Calculated properties

PdTe₂ (P3̄m1) (biaxially strained by +1.6% in the (0001) plane) was studied in MACE-MPA-0 (machine-learned potential), where its volume equals 25.8 A^3/atom. Experiment gives unstrained PdTe2 (P-3m1) a volume of 23.90 Å³/atom (113 K, diffraction).